Calculated properties

Crystal	Space group	System	Theory	Remark	Result	experimental value
NdIrSi<sub>3</sub>	I4mm	-	PBEsol	-	mean atomic volume 17 Å³ per atom	-
PbB<sub>2</sub>HfS<sub>6</sub>	R-3	-	PBEsol	-	C<sub>13</sub> 45.51 GPa; C<sub>33</sub> 54.94 GPa; C<sub>44</sub> 21.16 GPa; ν<sub>H</sub> 0.331; longitudinal wave velocity of the polycrystalline aggregate 4.364 km s⁻¹; transverse acoustic velocity v<sub>T</sub> in polycrystalline form 2.195 km s⁻¹	-
ScFeGa<sub>5</sub>	P4/mmm	-	PBEsol+DMFT	-	largest screened d-shell local moment in the paramagnetic phase 0.317 μ_B; maximum instantaneous local moment of a d shell 1.720 μ_B; m*/m<sub>band</sub> 1.269	-
MgZnSn2O6	R3	-	PBEsol	without LO-TO splitting	highest optical phonon frequency at Γ 610 cm⁻¹	-
ordered Mg<sub>0.2</sub>Cd<sub>0.8</sub>O	I4/m	-1% equibiaxial strain in (100)	SevenNet-0 (machine-learned potential)	-	mean atomic volume 13 Å³ per atom	-
beta-MgAgSb	P4/nmm	-	r2SCAN	without LO-TO splitting	highest optical phonon frequency at Γ 208 cm⁻¹	-
CuZnAs	P6<sub>3</sub>mc	-	r2SCAN	-	E<sub>form</sub> -0.1 eV atom⁻¹	-
ZnIn2O4	R3m	-	SevenNet-l3i5+D3(BJ) (machine-learned potential)	-	lowest zone-center optical phonon frequency (negative if imaginary) 70.71 cm⁻¹	-
CdHg<sub>3</sub>STe<sub>3</sub>	Amm2	-	GAM	-	E<sub>form</sub> -0.1 eV atom⁻¹	-
CaAl<sub>2</sub>Ga<sub>2</sub>O<sub>7</sub>	P-1	-	WC	doubtful: it includes the strain energy of another functional's geometry	E<sub>form</sub> -2.5 eV atom⁻¹	-
SrNa<sub>6</sub>F<sub>8</sub>	R-3	-	PBEsol	-	mean atomic volume 14 Å³ per atom	-
KInSe<sub>2</sub>	P-3m1	-	PBEsol	-	lowest zone-center optical phonon frequency (negative if imaginary) 86.36 cm⁻¹; orientationally averaged electronic relative permittivity ε<sub>r</sub>,∞ 6.879; directionally averaged long-wavelength refractive index 2.623	-
Mo<sub>2</sub>ReSSe<sub>5</sub>	Cm	-0.8% equibiaxial strain in (001)	r2SCAN+D3(BJ)	-	lowest zone-center optical phonon frequency (negative if imaginary) 62.70 cm⁻¹	-
Ca<sub>2</sub>AlNbO<sub>6</sub>	I4/m	keeping the Sr<sub>2</sub>AlNbO<sub>6</sub> lattice	HSE06	-	theoretical E<sub>g</sub> 4.8 eV	-
orthorhombic perovskite LaScO<sub>3</sub>	-	+2.4% [010] uniaxial strain	DD-RSH-CAM	-	theoretical E<sub>g</sub> 7.3 eV	unstrained LaScO3 (Pnma): band gap 6.0 eV (onset of optical conductivity)
Au<sub>2</sub>HgGeTe<sub>4</sub>	I-42m	keeping the Au<sub>2</sub>HgSiTe<sub>4</sub> lattice	HSE06	-	theoretical E<sub>g</sub> 0.0 eV	-
MnCo<sub>4</sub>Cd<sub>2</sub>In	Pmmm	-	AM05	-	magnetization M 0.7 μB/atom	-
AgBC<sub>4</sub>N<sub>4</sub>	P-43m	-3% [001] uniaxial strain	r2SCAN	without LO-TO splitting	highest optical phonon frequency at Γ 2321 cm⁻¹	-
Ti<sub>3</sub>Rh	Fm-3m	-	r2SCAN-L	not the ground state; doubtful: the cells may be in different spin or electronic states, so their differences needn't come from the stated change	mean atomic volume 16 Å³ per atom	-
Ti<sub>2</sub>MoS<sub>5</sub>Se	Cm	-	r2SCAN+D3(BJ)	-	average DOS within approximately ±0.2 eV of the Fermi level 0.433 states/eV per atom	-
Ga<sub>2</sub>GeTe	I-42d	-	r2SCAN	-	theoretical smallest direct gap 0.690 eV	-
TiIr<sub>4</sub>Al<sub>5</sub>	P4/mmm	-	MACE-MPA-0 (machine-learned potential)	without LO-TO splitting	highest optical phonon frequency at Γ 383 cm⁻¹	-
KAg<sub>2</sub>Cl<sub>3</sub>	Immm	-	GAM	-	theoretical smallest direct gap 2.601 eV	-
Mg<sub>2</sub>TeH<sub>2</sub>	I4/mmm	-	PET-MAD-S 1.6 (machine-learned potential)	-	mean atomic volume 15 Å³ per atom	-